Simulation summary

crystal & space group & case & theory & remark & mean atomic volume [A^3/atom] & lab value \\
\hline
TlSe-type InGaSe2 & I4/mcm & started as I4cm & PBEsol & - & 24.8 & - \\
orthorhombic AGSe & Ibam & - & HSE06 & doubtful: it relaxed to a cell whose proportions differ from the given one's by over 8% & 26.3 & AgGaSe2 (I-42d): volume 24.26 Å³/atom (diffraction) \\
tetragonal PbNbAs & P4/nmm & - & SevenNet-l3i5 (machine-learned potential) & - & 20.8 & - \\
trigonal Ti$_2$TaPb$_3$O$_9$ & P-3m1 & - & MACE-MPA-0 (machine-learned potential) & - & 13.0 & - \\
monoclinic Ni$_4$Pd$_4$Fe & C2/m & +1% isotropic strain within the (100) plane & r2SCAN & - & 13.0 & - \\
tetragonal InCoRhTi & I-4m2 & - & PBEsol & - & 14.5 & - \\
monoclinic C$_8$H$_4$N$_2$ & P2$_1$/c & - & r²SCAN+D3(BJ) & - & 11.0 & volume 11.77 Å³/atom (293 K, diffraction) \\
tetragonal HgPb$_4$Te$_5$ & I4/mmm & -1% isotropic strain within the (001) plane & PBEsol & - & 31.7 & - \\